Simulation summary

With r2SCAN+rVV10, we obtain for VSeCl (P$\bar{3}$m1) a computed electronic band gap of 0.29 eV.
With r²SCAN, we obtain for Fe2GaAl3 (P4mm) an E$_f$ of -0.18 eV per atom.
With r2SCAN+U fit to orders, we obtain for CoCrO(PO$_4$) (C2/c) (transition: Néel) a Néel temperature in the mean-field approximation from a fit to the energies of magnetic configurations of 123 K, a Weiss constant from a fit to ordered spin states of -18 K, a magnon bandwidth from energy mapping of 32 meV and a spin-wave velocity (total-energy mapping) of 5.2 km s⁻¹.
With r2SCAN+U+rVV10, we obtain for FeTiO3 (P1) an average volume per atom of 10.5 Å3/atom. In the lab, FeTiO3 (R-3) shows a volume of 10.53 Å³/atom (diffraction).
With r2SCAN+rVV10, we obtain for PbBiO$_2$I$_2$ (P4/mmm) an E$_f$ of -1.00 eV per atom.
Calculations on CaSb$_2$O$_4$ (R$\bar{3}$m) with HSE06 yield a computed electronic band gap of 2.90 eV.
With r²SCAN, we obtain for NaTl$_3$ (Fm$\bar{3}$m) a total magnetic moment per atom of 0.00 μB per atom.
With r2SCAN+U, we obtain for KVF3 (I4/mcm) a maximum altermagnetic spin splitting of 0.00 eV, a mean altermagnetic spin-splitting energy ⟨ΔE⟩ of 0.001 eV and an energy gain of the most stable altermagnetic configuration over the lowest non-altermagnetic one of 9.9 meV per magnetic atom.
Calculations on cubic double perovskite Sr2MgTeO6 (Fm-3m) with TASK yield a computed TASK band gap indirectness (E$_{dir}$ − E$_g$) of 0.00 eV.
With PBEsol+DMFT at 600 K with a fixed double counting, we obtain for L10 CoNi (P4/mmm) (double counting: fixed, kelvin: 600) a magnetic-ion character at the poorer band edge in DMFT, set to 0 if gapless or if a wide band determines the gap of 0.0 %.
Calculations on YCu$_2$O$_4$ (I4$_1$/a) (double counting: fixed, kelvin: 600) with PBEsol+DMFT at 600 K with a fixed double counting yield a magnetic-ion character at the poorer band edge in DMFT, set to 0 if gapless or if a wide band determines the gap of 0.0 %.
Calculations on NaFeO2 (P63/mmc) with r2SCAN+rVV10 yield an average volume per atom of 10.5 Å3/atom. Experimentally, NaFeO2 (Pna21) has a volume of 13.60 Å³/atom (diffraction).
With r²SCAN, we obtain for SrHBr (P4/nmm) a crystallographic density D$_x$ of 4.28 g/cm^3 and a cohesive energy (E$_{coh}$) of 3.43 eV per atom. Measurements on SrHBr (P4/nmm) find a density of 4.22 g/cm³ (PbClF type, 298 K).
With r2SCAN+rVV10, we obtain for RuOF$_2$ (Cmc2$_1$) a computed electronic band gap of 0.77 eV.
Calculations on TlInF4 (Cmcm) with HSE06 yield a computed smallest direct gap of 4.85 eV, a crystallographic density D$_x$ of 5.77 g/cm^3 and a signed distance to the hull of all other phases (positive above) of 11 meV/atom.
Calculations on HgAu$_2$S$_2$ (P2$_1$) with r²SCAN yield a crystallographic density D$_x$ of 9.25 g/cm^3, a signed distance to the hull of all other phases (positive above) of 29 meV/atom and a cohesive energy (E$_{coh}$) of 2.80 eV per atom.
With r²SCAN, we obtain for Na7AsTe2 (I4/mmm) a crystallographic density D$_x$ of 2.90 g/cm^3, a signed distance to the hull of all other phases (positive above) of 41 meV/atom and a cohesive energy (E$_{coh}$) of 2.35 eV per atom.
Calculations on NaCuTeF (P4/nmm) with r²SCAN yield a crystallographic density D$_x$ of 4.72 g/cm^3, a signed distance to the hull of all other phases (positive above) of 166 meV/atom, a cohesive energy (E$_{coh}$) of 3.38 eV per atom and a density of states at the Fermi level of 0.45 per eV per atom.
Calculations on Re$_2$FeCoB$_2$ (Pmc2$_1$) (spin-unpolarized) with r²SCAN yield an average volume per atom of 9.8 Å3/atom.
Calculations on ordered Ge$_{0.5}$Si$_{0.5}$H$_3$Br (Pc) with r2SCAN+D4 yield a total magnetic moment per atom of 0.00 μB per atom.
With r2SCAN+rVV10, we obtain for RbFeAs (P4/nmm) a total magnetic moment per atom of 0.00 μB per atom.
With r²SCAN, we obtain for W$_2$RuRhB$_2$ (Amm2) a bulk modulus B$_0$ of 320 GPa.
With r²SCAN, we obtain for BeCr$_2$Se$_4$ (Fd$\bar{3}$m) a maximum atomic magnetic moment μ$_{max}$ of 2.85 Bohr magnetons, a J$_s$ of 0.00 T and an energy gain of the FM state over the most stable alternative spin configuration of -6 meV per magnetic atom.
With PBE, we obtain for HfTi$_2$Ni$_9$ (R$\bar{3}$m) a crystallographic density D$_x$ of 9.10 g/cm^3, a signed distance to the hull of all other phases (positive above) of 17 meV/atom, a cohesive energy (E$_{coh}$) of 5.47 eV per atom and a density of states at the Fermi level of 0.27 per eV per atom.
With HSEsol, we obtain for BaGa$_2$GeSe$_6$ (BGGSe) (P3) (spin-unpolarized) a computed smallest direct gap of 2.34 eV and a crystallographic density D$_x$ of 5.23 g/cm^3. When BaGa2GeSe6 (R3) is measured, the band gap is 2.38 eV. When BaGa2GeSe6 (trigonal, R3) is measured, the density is 5.201 g/cm³ (X-ray density).
Calculations on Rh3TmSi2 (Imma) with r²SCAN yield an average volume per atom of 15.5 Å3/atom.
Calculations on PtTl$_2$ (I4/mcm) with PBE yield a computed electronic band gap of 0.00 eV. When it is measured, the band gap is 0 eV (C16, a metal, no gap).
Calculations on Ti$_2$VGeB$_4$ (P3m1) with r²SCAN yield an average volume per atom of 10.1 Å3/atom.
Calculations on RbAuI$_2$Br (C2/m) (spin-unpolarized) with r2SCAN+rVV10 yield an E$_f$ of -0.82 eV per atom.
With r2SCANh, we obtain for CsAs3O4Cl2 (P1) a signed distance to the hull of all other phases (positive above) of 35 meV/atom.
With r2SCAN+rVV10, we obtain for spinel MgRh$_2$O$_4$ a computed electronic band gap of 1.57 eV.
Calculations on Mn4SiO6 (I-4) (double counting: following, kelvin: 600) with PBEsol+DMFT at 600 K yield a magnetic-ion character at the poorer band edge in DMFT, set to 0 if gapless or if a wide band determines the gap of 0.0 %.